{"formula": "RbKZn2Sb2", "sg": "P-3m1", "xc": "HSE06", "theoretical band gap [eV]": 1.2}
{"formula": "ordered Cd0.2Hg0.4Zn0.4Te", "sg": "I-4m2, tetragonal", "xc": "LAK", "theoretical band gap [eV]": 0.7}
{"formula": "CaPdGa2Si", "sg": "Imm2, orthorhombic", "xc": "HSE06", "theoretical band gap [eV]": 0.0}
{"formula": "1T-PtS2", "sg": "P-3m1", "case": "+3% biaxial strain in the (10-10) plane", "xc": "GFN1-xTB (tight binding)", "theoretical band gap [eV]": 0.0, "experiment": "unstrained PtS2 (P-3m1): band gap 0.95 eV (layer-type structure)"}
{"formula": "Al3PSb2", "sg": "P3m1, trigonal", "xc": "r2SCAN", "theoretical band gap [eV]": 0.8}
{"formula": "Ga2Sb4N3As3", "sg": "Pmm2", "case": "on the lattice of Ga2Al4N3As3", "xc": "r2SCAN", "theoretical band gap [eV]": 0.0}
{"formula": "ordered BeSn0.5Ge0.5SbAs", "sg": "C2, monoclinic", "xc": "HSE06", "theoretical band gap [eV]": 0.5}
{"formula": "InAl2NAs2", "sg": "Cm, monoclinic", "case": "keeping the InAl2NSb2 lattice", "xc": "HSE06", "theoretical band gap [eV]": 0.0}
{"formula": "Sr3Ti2HfO9", "sg": "P-3m1", "xc": "HISS", "theoretical band gap [eV]": 4.6}
{"formula": "AgInAt4", "sg": "I-4, tetragonal", "xc": "DD-RSH-CAM", "theoretical band gap [eV]": 2.8}
{"formula": "Sn2SiS2Se4", "sg": "P3m1", "case": "at 3 GPa", "xc": "r2SCAN+D3(BJ)", "theoretical band gap [eV]": 0.5}
{"formula": "magnesium telluride", "sg": "Fm-3m, cubic", "case": "(001)-plane biaxial strain: +1.5%, cell clamped out of plane", "xc": "r2SCANh", "theoretical band gap [eV]": 1.3, "experiment": "unstrained MgTe (phase not stated): band gap 3.49 eV"}
{"formula": "cubic Laves phase NbCr2", "case": "+1.6% [001] uniaxial strain, lateral dimensions fixed", "xc": "HISS+SOC", "theoretical band gap [eV]": 0.0}
{"formula": "Nb5VIn2", "sg": "I4/mmm, tetragonal", "xc": "HSE06", "theoretical band gap [eV]": 0.0}
{"formula": "Mg2Be3S2Se3", "sg": "R3m", "xc": "rVV10", "theoretical band gap [eV]": 2.3}
{"formula": "ordered Sc0.5Al0.5N", "sg": "I41/amd, tetragonal", "case": "under biaxial strain of -3% in the (110) plane", "xc": "HSE06", "theoretical band gap [eV]": 1.8}
{"formula": "Mn2AlB2 MAB phase", "sg": "Cmmm", "case": "+3% biaxial strain in the (001) plane, other dimensions held", "xc": "PBEsol+DMFT", "theoretical band gap [eV]": 0.0, "experiment": "unstrained Mn2AlB2 (Cmmm): band gap 0 eV (metallic, no gap)"}
{"formula": "MnAs2", "sg": "Pnnm, orthorhombic", "xc": "HSE06", "theoretical band gap [eV]": 0.0}
{"formula": "beryllium telluride", "sg": "F-43m, cubic", "case": "+0.5% [001] uniaxial strain", "xc": "vdW-DF3-opt2", "theoretical band gap [eV]": 2.0, "experiment": "unstrained BeTe (zinc blende, F-43m): band gap 2.8 eV (300 K, indirect, optical reflection)"}
{"formula": "ordered VGe0.5Si1.5", "sg": "Amm2, orthorhombic", "case": "keeping the W2GeSi3 lattice", "xc": "HSE06", "theoretical band gap [eV]": 0.0}
{"formula": "BaMgBiF", "sg": "P4/nmm, tetragonal", "case": "under biaxial strain of -1% in the (001) plane", "xc": "HSE06", "theoretical band gap [eV]": 1.5, "experiment": "unstrained BaMgBiF (LaOAgS-type (1111) tetragonal, P4/nmm): band gap 0.9 eV (powder, diffuse reflectance)"}
{"formula": "ordered ZnS0.2Se0.6Te0.2", "sg": "Imm2, orthorhombic", "xc": "HSE06", "theoretical band gap [eV]": 2.1}
{"formula": "BaSnTe2", "sg": "R-3m, rhombohedral", "case": "keeping the SrSnTe2 lattice", "xc": "HSE06", "theoretical band gap [eV]": 1.7}
{"formula": "TlPbFCl2", "sg": "P21/m", "xc": "HISS", "theoretical band gap [eV]": 4.4}